Compound; Symmetry; Theory; Atomic volume [Å³/atom]; lab value
monoclinic arsenic trisulfide; C2/c; r2SCAN+rVV10; 24.9; As2S3 (P21/c): volume 23.14 Å³/atom (diffraction)
cubic K6Mg3As4S12; P-43m; hybrid DFT (HSE06); 35.6; -
orthorhombic K3GaI6 (potassium gallium iodide); Cmc21; DFT (r2SCAN); 47.6; -
monoclinic La2Co2Al intermetallic; C2/c; DFT (r2SCAN); 20.8; -
Bi2Te; P-3m1; DFT (r2SCAN); 36.2; -
hexagonal tungsten sulfoselenide; P-6m2; HSE06+D3; 18.0; -
cubic Tl2WO3(TeO3); P213; DFT (r2SCAN); 16.5; -
orthorhombic Hf2Zr2Os2PdPtSb4; Pmm2; DFT (r2SCAN); 21.2; -
cubic lithium oxide; Fm-3m; DFT (r2SCAN); 8.0; volume 8.22 Å³/atom (diffraction)
rock-salt MgS; Fm-3m; DFT (r2SCAN); 17.5; volume 17.61 Å³/atom (diffraction)
tetragonal CsAlTe2 (cesium aluminum telluride); I-42d; r2SCAN+rVV10; 38.8; -
monoclinic SrLa2MoO6 (strontium lanthanum molybdenum oxide); P21/c; r2SCAN+U; 15.0; -
CsRbHfO3; Pnma; r2SCAN+rVV10; 20.0; -
monoclinic CuNi3O4 (copper nickel oxide); C2/m; r2SCAN+U+rVV10; 9.2; -
cubic tin disulfide; Fd-3m; DFT (r2SCAN); 23.7; -
orthorhombic Ni3Pt13 intermetallic; Amm2; DFT (r2SCAN); 14.6; -
hexagonal zinc oxide; P63mc; DFT (r2SCAN); 11.8; -
HfN; P63/mmc; DFT (r2SCAN); 11.6; HfN (Fm-3m): volume 11.53 Å³/atom (diffraction)
orthorhombic K2SrBeI4Br2; Cmc21; DFT (r2SCAN); 40.6; -
rhombohedral Te4O9; R-3; HSE06+D3; 13.8; volume 13.97 Å³/atom (diffraction)
orthorhombic LuAgMg2S4 (lutetium silver magnesium sulfide); Cmmm; r2SCAN+rVV10; 19.1; -
rhombohedral Ba2PbSbO6; R-3; r2SCAN+rVV10; 15.3; -
orthorhombic Be2PN3; Cmc21; hybrid DFT (HSE06); 7.8; -
LiCu; P6/mmm; DFT (r2SCAN); 15.6; -